Computed values

According to r2SCAN, Ge3Sn [P21/m] (+1.6% biaxial strain in the (001) plane) has a unit-cell parameter a of 6.988 Å, a b of 4.200 Å, a cell length c of 7.197 Å, a density of 5.292 g/cc, an average distance from each atom to its closest neighbor of 2.543 Å and a shortest Sn–X distance (X in the first shell) of 2.597 Å.
At the PBEsol level, As₂GaIn₂P [Cm] (+2% biaxial strain in the (001) plane) shows a unit-cell parameter a of 14.02 Å, a b of 4.234 Å, a cell length c of 5.790 Å, a density of 5.139 g/cc, an average distance from each atom to its closest neighbor of 2.477 Å and a shortest Ga–X distance (X in the first shell) of 2.380 Å.
At the PBE level, IGZO [R3m] (+0.8% uniaxial strain along [11-20]) shows a unit-cell parameter a of 3.359 Å, a cell length c of 26.09 Å, a density of 6.099 g/cc, an average distance from each atom to its closest neighbor of 2.011 Å, a shortest In–X distance (X in the first shell) of 2.212 Å and a first-shell In bond distance (max.) of 2.228 Å. As measured, InGaZnO4 (R-3m) has a density of 6.1 g/cm³ (single crystal, epitaxial film, X-ray reflectivity).
At the LDA level, magnesium peroxide [Pa3̄] shows a unit-cell parameter a of 4.777 Å, a density of 3.431 g/cc, an average distance from each atom to its closest neighbor of 1.668 Å, a shortest O–X distance (X in the first shell) of 1.475 Å and a first-shell O bond distance (max.) of 1.475 Å. In experiments on it, the density is 3.3 g/cm³. In experiments on MgO2 (Pa-3), a = 4.839 Å (nanostructure, powder XRD matched to a JCPDF card).
According to PBEsol, orthorhombic tridymite (silicon dioxide) [C222₁] has a unit-cell parameter a of 5.001 Å, a b of 8.876 Å, a cell length c of 8.316 Å, a density of 2.162 g/cc, an average distance from each atom to its closest neighbor of 1.615 Å and a shortest Si–X distance (X in the first shell) of 1.610 Å. As measured, it has a = 5.034, b = 8.755, c = 8.212 Å (diffraction, on the paper's own axes) and a density of 2.26 g/cm³ (α-tridymite, natural mineral).
According to PBE, O₅SbTa [I4mm] has a unit-cell parameter a of 5.337 Å, a cell length c of 9.314 Å, a density of 4.790 g/cc, an average distance from each atom to its closest neighbor of 1.915 Å, a shortest Ta–X distance (X in the first shell) of 1.868 Å and a first-shell Ta bond distance (max.) of 1.934 Å.
At the PBE level, CdO₄Zn₃ [Amm2] (+0.5% biaxial strain in the (001) plane) shows a unit-cell parameter a of 3.363 Å, a b of 6.782 Å, a cell length c of 9.481 Å, a density of 5.722 g/cc, an average distance from each atom to its closest neighbor of 2.028 Å and a shortest Zn–X distance (X in the first shell) of 1.976 Å.
At the rVV10 level, GeSnTe₂ [Pmn2₁] shows a unit-cell parameter a of 4.400 Å, a b of 12.26 Å, a cell length c of 4.747 Å, a density of 5.792 g/cc, an average distance from each atom to its closest neighbor of 2.912 Å and a shortest Te–X distance (X in the first shell) of 2.807 Å.
According to PBEsol, gadolinium orthogallate [C2/m] has a unit-cell parameter a of 12.83 Å, a b of 3.656 Å, a cell length c of 5.795 Å, a density of 6.735 g/cc, an average distance from each atom to its closest neighbor of 1.966 Å and a β (conventional cell) of 94.17 degrees.
At the PBE+D3(BJ) level, GeHfTe₄ [Cmc2₁] (+1.5% biaxial strain in the (010) plane) shows a unit-cell parameter a of 4.020 Å, a b of 15.39 Å, a cell length c of 11.04 Å, a density of 7.403 g/cc, an average distance from each atom to its closest neighbor of 2.746 Å and a shortest Hf–X distance (X in the first shell) of 2.813 Å. As measured, GeHfTe4 (Cmc21) has a = 3.979, b = 15.953, c = 10.973 Å (290 K, diffraction, on the paper's own axes). As measured, unstrained GeHfTe4 (orthorhombic, Cmc21) has a density of 7.35 g/cm³ (113 K, X-ray density).
At the PBE level, SnSi4Ge5 [I-4m2] (-2.4% biaxial strain in the (001) plane) shows a unit-cell parameter a of 3.945 Å, a cell length c of 29.11 Å, a density of 4.356 g/cc, an average distance from each atom to its closest neighbor of 2.432 Å, a shortest Ge–X distance (X in the first shell) of 2.407 Å and a first-shell Ge bond distance (max.) of 2.597 Å.
At the PBE level, trigonal Se [P3221] (remark: doubtful) shows a unit-cell parameter a of 4.453 Å. Experiment gives Se (P3221) a = 4.364, c = 4.959 Å (trigonal (A8)).
According to PBEsol, Pb₅Se₂Te₃ [C2/m] has a unit-cell parameter a of 14.09 Å, a b of 6.327 Å, a cell length c of 9.965 Å, a density of 8.328 g/cc, an average distance from each atom to its closest neighbor of 3.086 Å and a β (conventional cell) of 134.9 degrees.
At the PBE level, MnFe2Co8Ni [Cmm2] shows a unit-cell parameter a of 3.543 Å, a b of 10.63 Å, a cell length c of 7.132 Å, a density of 8.618 g/cc, an average distance from each atom to its closest neighbor of 2.463 Å and a shortest Mn–X distance (X in the first shell) of 2.534 Å.
At the PBEsol level, MgSnPbBr6 [P312] (at 8 GPa) shows a unit-cell parameter a of 6.652 Å, a cell length c of 6.172 Å, a density of 5.825 g/cc, an average distance from each atom to its closest neighbor of 2.611 Å, a shortest Pb–X distance (X in the first shell) of 2.875 Å and a first-shell Pb bond distance (max.) of 2.875 Å.
According to PBE, GeSiTaTi [Pmmm] has a unit-cell parameter a of 3.615 Å, a b of 4.663 Å, a cell length c of 7.575 Å, a density of 8.571 g/cc, an average distance from each atom to its closest neighbor of 2.603 Å and a shortest Ge–X distance (X in the first shell) of 2.586 Å.
At the PBE+D3(BJ) level, AlAs₃B₂ [P6̄m2] (at 6 GPa) shows a unit-cell parameter a of 3.333 Å, a cell length c of 19.84 Å, a density of 4.755 g/cc, an average distance from each atom to its closest neighbor of 2.065 Å, a shortest B–X distance (X in the first shell) of 1.924 Å and a first-shell B bond distance (max.) of 2.093 Å.
According to PBEsol, C₅Hf₂NbTa₂ [R3̄m] has a unit-cell parameter a of 3.186 Å, a cell length c of 39.02 Å, a density of 12.66 g/cc, an average distance from each atom to its closest neighbor of 2.242 Å, a shortest Hf–X distance (X in the first shell) of 2.274 Å and a first-shell Hf bond distance (max.) of 2.296 Å.
According to rev-vdW-DF2, MoVS4 [P-6m2] (at 1 GPa) has a unit-cell parameter a of 3.154 Å, a cell length c of 11.90 Å, a density of 4.457 g/cc, an average distance from each atom to its closest neighbor of 2.375 Å, a shortest Mo–X distance (X in the first shell) of 2.404 Å and a first-shell Mo bond distance (max.) of 2.404 Å.
According to PBE, SnPSe3 [P21/c] (-1% uniaxial strain along [100]) has a unit-cell parameter a of 6.885 Å, a b of 7.881 Å, a cell length c of 12.04 Å, a density of 4.741 g/cc, an average distance from each atom to its closest neighbor of 2.353 Å and a shortest P–X distance (X in the first shell) of 2.203 Å. In experiments on SnPSe3 (P21/c), a = 6.81, b = 7.679, c = 11.706 Å (diffraction structure determination, on the paper's own axes). In experiments on unstrained SnPSe3 (P21/c), the density is 5.056 g/cm³ (single crystal, calculated from X-ray cell).
At the PBE level, tetragonal SRO [I4/mcm] shows a unit-cell parameter a of 5.562 Å, a cell length c of 8.032 Å, a density of 6.327 g/cc and an average distance from each atom to its closest neighbor of 2.115 Å. Experimentally, SrRuO3 (orthorhombic perovskite, Pnma) has a density of 6518 kg/m³.
At the PBE level, B₆Cr₂Ni₃ [Amm2] shows a unit-cell parameter a of 2.946 Å, a b of 2.958 Å and a cell length c of 20.07 Å.
According to r2SCAN, IrNi₃Si₄ [Pm] (+1.5% biaxial strain in the (010) plane) has a unit-cell parameter a of 5.272 Å, a b of 3.279 Å, a cell length c of 5.871 Å, a density of 7.866 g/cc, an average distance from each atom to its closest neighbor of 2.310 Å and a shortest Si–X distance (X in the first shell) of 2.273 Å.
At the PBEsol level, thortveitite-type yttrium pyrosilicate (+1.5% biaxial strain in the (100) plane) shows a unit-cell parameter a of 6.785 Å, a b of 9.100 Å, a cell length c of 4.811 Å, a density of 3.963 g/cc, an average distance from each atom to its closest neighbor of 1.753 Å and a shortest O–X distance (X in the first shell) of 1.640 Å. Experiment gives Y2Si2O7 (C2/m) a = 6.875, b = 8.97, c = 4.721 Å (powder diffraction, on the paper's own axes). Experiment gives unstrained Y2Si2O7 (keiviite, monoclinic, thortveitite group, C2/m) a density of 4.05 g/cm³.
At the PBE level, ScSi₂Yb [Amm2] shows a unit-cell parameter a of 3.747 Å, a b of 4.214 Å, a cell length c of 10.39 Å, a density of 5.552 g/cc, an average distance from each atom to its closest neighbor of 2.655 Å and a shortest Si–X distance (X in the first shell) of 2.426 Å.
At the LDA level, AlGaTi₂ [Pmm2] shows a unit-cell parameter a of 2.763 Å, a b of 5.519 Å, a cell length c of 11.80 Å, a density of 5.328 g/cc, an average distance from each atom to its closest neighbor of 2.748 Å and a shortest Ti–X distance (X in the first shell) of 2.739 Å.
At the PBE level, Co₆TaTi [P4/mmm] shows a unit-cell parameter a of 3.624 Å, a cell length c of 7.233 Å, a density of 10.18 g/cc and an average distance from each atom to its closest neighbor of 2.544 Å.
At the r2SCAN level, MgZnSiO4 [Imma] (+1.2% uniaxial strain along [010]) shows a unit-cell parameter a of 5.683 Å, a b of 5.844 Å, a cell length c of 8.060 Å, a density of 4.510 g/cc, an average distance from each atom to its closest neighbor of 1.779 Å and a shortest Mg–X distance (X in the first shell) of 2.067 Å.
At the PBE+U level, Ca₂FeO₆Sb [P2₁/m] shows a unit-cell parameter a of 5.488 Å, a b of 7.792 Å, a cell length c of 5.652 Å and a β (conventional cell) of 90.10 degrees.
According to PBE, Al₅Cu₂IrNi₂ [Cm] (-1% biaxial strain in the (001) plane) has a unit-cell parameter a of 11.92 Å, a b of 3.994 Å, a cell length c of 6.817 Å, a density of 6.899 g/cc, an average distance from each atom to its closest neighbor of 2.449 Å and a shortest Al–X distance (X in the first shell) of 2.371 Å.
At the PBE+D3(BJ) level, S₄SnV [P2/m] shows a unit-cell parameter a of 5.414 Å, a b of 3.446 Å, a cell length c of 6.267 Å, a density of 4.231 g/cc, an average distance from each atom to its closest neighbor of 2.411 Å and a β (conventional cell) of 90.69 degrees.
At the PBE level, Cd₂Hg₂SeTe₃ [Cm] shows a unit-cell parameter a of 17.12 Å, a b of 4.622 Å, a cell length c of 7.998 Å, a density of 6.457 g/cc, an average distance from each atom to its closest neighbor of 2.791 Å and a β (conventional cell) of 117.9 degrees.